We ran DFT (PBE) on orthorhombic Li2B2O5 (Cmcm) and found that its E_form is -1.98 eV/atom.
When RbCaF3 (Pm-3m) is calculated with r2SCAN+rVV10, the E_form is -3.76 eV/atom.
When tetragonal GdPdAuIn (P4/nmm) is calculated with DFT (r2SCAN), the E_form is -0.77 eV/atom.
When tetragonal YNiBC (P4/nmm) is calculated with DFT (r2SCAN), the E_form is -0.60 eV/atom.
We ran vdW-DF-cx on PdS2 (P-3m1) and found that its E_form is -0.28 eV/atom. In the lab, PdS2 (Pbca) shows a formation enthalpy of -81 kJ/mol, or -0.28 eV/atom (298 K, thermochemical tables).
We ran DFT (r2SCAN) on monoclinic lutetium metaphosphate (LuP3O9) (Cc) and found that its E_form is -2.71 eV/atom.
When trigonal Ca3Pt2Zn2P4 (P-3m1) is calculated with DFT (r2SCAN), the E_form is -1.07 eV/atom.
When WB2PSe3 (P-3m1) is calculated with r2SCAN+rVV10, the E_form is -0.43 eV/atom.
When Ni3(BO3)2 (Pnnm) is calculated with DFT (r2SCAN), the E_form is -1.81 eV/atom.
When U2O3Cl4 (C2/m) is calculated with r2SCAN+rVV10, the E_form is -2.73 eV/atom.
We ran DFT (r2SCAN) on tetragonal NaMnS2 (I-42d) and found that its E_form is -1.02 eV/atom.
When trigonal Cs2LiMnH6 (P-3m1) is calculated with DFT (r2SCAN), the E_form is -0.30 eV/atom.
We ran r2SCAN+rVV10 on tetragonal TbBi2O4Br (P4/mmm) and found that its E_form is -2.24 eV/atom.
We ran hybrid DFT (HSE06) on CsTiO2 (P1) and found that its E_form is -2.40 eV/atom.
When orthorhombic NaCaPt2In (Imm2) is calculated with DFT (r2SCAN), the E_form is -0.71 eV/atom.
We ran DFT (r2SCAN) on hexagonal TaCo2B3 (P6/mmm) and found that its E_form is -0.12 eV/atom.
We ran DFT (PBE) on tetragonal BaTi2As2O (P4/mmm) and found that its E_form is -1.60 eV/atom.
We ran DFT (r2SCAN) on monoclinic SrAcInO4 (P2_1/c) (no spin) and found that its E_form is -2.76 eV/atom.
When orthorhombic Ta3VOs2B3 (Pmma) is calculated with DFT (PBE), the E_form is -0.62 eV/atom.
When orthorhombic Sr2IrSi5 (Amm2) is calculated with DFT (PBE), the E_form is -0.51 eV/atom.
When Ir6Al7Si5 (Cm) (no spin) is calculated with DFT (r2SCAN), the E_form is -0.72 eV/atom.
We ran DFT (r2SCAN) on PbOs2O6 (R32) and found that its E_form is -1.06 eV/atom.
We ran r2SCAN+rVV10 on orthorhombic Rb4ZnBi2 (C222_1) and found that its E_form is -0.47 eV/atom.
We ran DFT (r2SCAN) on cubic Pt2CuZn (Fm-3m) and found that its E_form is -0.41 eV/atom.
We ran r2SCAN+U on LiTi2O4 (C2/m) and found that its E_form is -3.03 eV/atom.
When rhombohedral Cd2Mn3O8 (R-3m) is calculated with DFT (r2SCAN), the E_form is -1.83 eV/atom.
We ran r2SCAN+rVV10 on BaLa2PdO5 (P4/mbm) and found that its E_form is -2.96 eV/atom.
We ran DFT (r2SCAN) on monoclinic LiHgInPb (P2/m) (no spin) and found that its E_form is -0.13 eV/atom.
When orthorhombic C3S2Cl4 (Cmcm) is calculated with r2SCAN+rVV10, the E_form is -0.07 eV/atom.
We ran DFT (r2SCAN) on orthorhombic Na2ZnTiO4 (C222_1) and found that its E_form is -2.38 eV/atom.
We ran DFT (r2SCAN) on monoclinic lithium metaantimonate (LiSbO3) (C2/c) and found that its E_form is -1.84 eV/atom.
We ran r2SCAN+U+rVV10 on rhombohedral Mn2Mo3O8 (R3m) and found that its E_form is -1.87 eV/atom.